DFT results

| Formula | Symmetry | Case | Theory | Remark | Result | expt. |
|---|---|---|---|---|---|---|
| gadolinium oxide (Gd$_{2}$O$_{3}$) | Ia$\bar{3}$ | substitutional Cd on the Gd site (CdGd) (site 2 of 2), substitution level 1/16 | r2SCAN meta-GGA | - | theoretical widest DOS gap near the Fermi level E$_{F}$ 3.667 eV; theoretical E$_{gap}$ (HOMO-LUMO) 0.000 eV | undoped Gd2O3 (Ia-3): band gap 5.4 eV (at an unstated temperature) |
| MgCo2BiO6 | R3 | neutral Co vacancy (site 1 of 2), 40-atom cell, from the pure elements | HSE06 hybrid DFT | doubtful: it includes the strain energy of another functional's geometry | defect formation energy 3.4 eV | - |
| calcium thallium iodide (CaTlI$_{3}$) | P2$_{1}$/m | 2D sheet, number of layers: 3 | vdW-DF-cx | - | electron effective mass m* 1.14 m₀ | - |
| lithium zinc silicide (Li$_{2}$ZnSi) | F$\bar{4}$3m | (110) surface, film 6.3 angstroms in thickness | DFT-LDA | - | E$_{vac}$ − E$_{F}$ 3.2 eV | - |